ordered inverse spinel Zn2TiO4: theory against experiment

### Lattice constant a
| source | value | notes |
|---|---|---|
| expt. | 6.007 Å | powder XRD |
| HSE06 | 6.014 Å | calculated |
| PBE | 6.08 Å | calculated |

### Formation energy
| source | value | notes |
|---|---|---|
| expt. | -1649.8 kJ/mol, or -2.4427 eV/atom | formation enthalpy, tetragonal, 298 K |
| B3LYP | -2.367 eV/atom | calculated |
| PBEsol | -2.193 eV/atom | calculated |
| HSE06 | -2.28 eV/atom | calculated |
| MACE-MPA-0 (machine-learned potential) | -2.252 eV/atom | calculated |
| r²SCAN | -2.358 eV/atom | calculated |
| SevenNet-l3i5 (machine-learned potential) | -2.108 eV/atom | calculated |
| PBE | -2.112 eV/atom | calculated |

### Volume
| source | value | notes |
|---|---|---|
| expt. | 10.81 Å³/atom | diffraction |
| r²SCAN | 10.77 Å³/atom | calculated |
| SevenNet-l3i5 (machine-learned potential) | 11.22 Å³/atom | calculated |
| HSE06 | 10.82 Å³/atom | calculated |
| rigid-ion Morse (force field) | 10.69 Å³/atom | calculated |
| B3LYP | 11.1 Å³/atom | calculated |
| PBEsol | 10.76 Å³/atom | calculated |

### Lattice constant c
| source | value | notes |
|---|---|---|
| expt. | 8.427 Å | powder |
| PBE | 8.49 Å | calculated |
| HSE06 | 8.418 Å | calculated |